Computed values

Formula & Space group & Case & Method & Theoretical bandgap energy [eV] & measured \\
\hline
In2Ag2TeSe3 & C2 & - & hybrid DFT (HSE06) & 0.9 & - \\
Cd8Mg3PbTe12 & P1 & start: r²SCAN & GW (G0W0@r2SCAN) & 1.7 & - \\
IrSi2 & Fm-3m & - & DFT (r2SCAN) & 0.0 & - \\
TaWTe4 & Pmn21 & - & hybrid DFT (HSE06) & 0.0 & - \\
alpha-PbO2-type SnO2 & Pbcn & - & hybrid DFT (HSE06) & 3.2 & SnO2 (Pbcn): band gap 3.74 eV (film, optical transmission) \\
CdCa2P2 & Cmc21 & - & hybrid DFT (HSE06) & 2.0 & optical gap 1.98 eV (at an unstated temperature, by optical measurements) \\
InAsTe & Pnma & - & hybrid DFT (HSE06) & 0.8 & - \\
zinc blende BeS & F-43m & spin-unpolarized & r2SCANh & 4.2 & BeS (F-43m): band gap 5.5 eV \\
InBiS3 & Pnma & - & HSE06+D3 & 2.1 & InBiS3 (Pnma): band gap 1.3 eV (film, 500 nm, optical absorption) \\
Ga15MnCu16Se24S8 & P1 & - & hybrid DFT (HSE06) & 0.0 & - \\
ordered Ga1.75Al0.25O3 & P-1 & - & DD-r2SCANH with spin-orbit coupling & 5.9 & - \\
Be3ZnTe4 & P-43m & start: r²SCAN & GW (G0W0@r2SCAN) & 3.1 & - \\
Yb2AlSi2 & P4/mbm & - & DFT (r2SCAN) & 0.0 & band gap 0 eV (a metal, no gap) \\
AlMg14LiO16 & P4/mmm & - & hybrid DFT (HSE06) & 6.7 & - \\
SrBe2As2 & I4/mmm & - & r2SCAN+rVV10 & 0.9 & - \\
CdHgMg2S4 & I-42m & - & DD-r2SCANH with spin-orbit coupling & 3.2 & - \\
ordered Sn0.5Ge0.5S2 & I-4 & - & hybrid DFT (HSE06) & 3.2 & - \\
CaBi2Ta2O9 & Cmc21 & - & DFT (r2SCAN) & 3.4 & - \\
ordered Hf0.125Ti0.875O2 & Immm & - & r2SCANh & 3.2 & - \\
Hg3Sr5 & I4/mcm & - & hybrid DFT (HSE06) & 0.0 & - \\
Ti2FeO5 & C2/c & - & hybrid DFT (HSE06) & 1.8 & - \\
Sr6CdSn(BO3)6 & R-3 & - & DFT (r2SCAN) & 4.5 & - \\
monoclinic MoGd2O6 & - & - & hybrid DFT (HSE06) & 3.5 & band gap 3.28 eV (powder, absorption edge from reflection spectrum) \\
Sc6La17SbO36 & P1 & - & hybrid DFT (HSE06) & 4.6 & - \\